At the r²SCAN level, ordered Sc0.25Al0.75N in No. 31 shows a calculated bandgap energy of 4.21 eV. At the HSE06 level, LuBr2F in No. 194 shows a calculated bandgap energy of 5.24 eV. At the r2SCAN+U level, VFeO3 in No. 33 shows a calculated bandgap energy of 0.50 eV. At the HSE06 level, cassiterite (SnO2) shows a calculated bandgap energy of 2.93 eV. In experiments on it, the band gap is 3.6 eV (300 K, optical). At the r2SCAN+U level, ZnCoSe2O6 in No. 4 shows a calculated bandgap energy of 3.68 eV. At the HSE06 with spin-orbit coupling level, CuSi2P3 in No. 36 shows a calculated bandgap energy of 0.00 eV. According to HSE06, MgIn2Se4 in Fd-3m has a calculated bandgap energy of 1.83 eV. According to DD-r2SCANH with spin-orbit coupling, Al3SbSe4 in C2/m has a calculated bandgap energy of 2.33 eV. According to r2SCAN+U, TiCrLiO4 in No. 26 has a calculated bandgap energy of 2.32 eV. According to HSE06, K2NiSb2 in Cmcm has a calculated bandgap energy of 1.12 eV. At the r2SCAN+rVV10 level, ZrNa2GeSe4 in No. 15 shows a calculated bandgap energy of 1.26 eV. At the DD-r2SCANH level, ScP3O9 in Cc shows a calculated bandgap energy of 10.12 eV.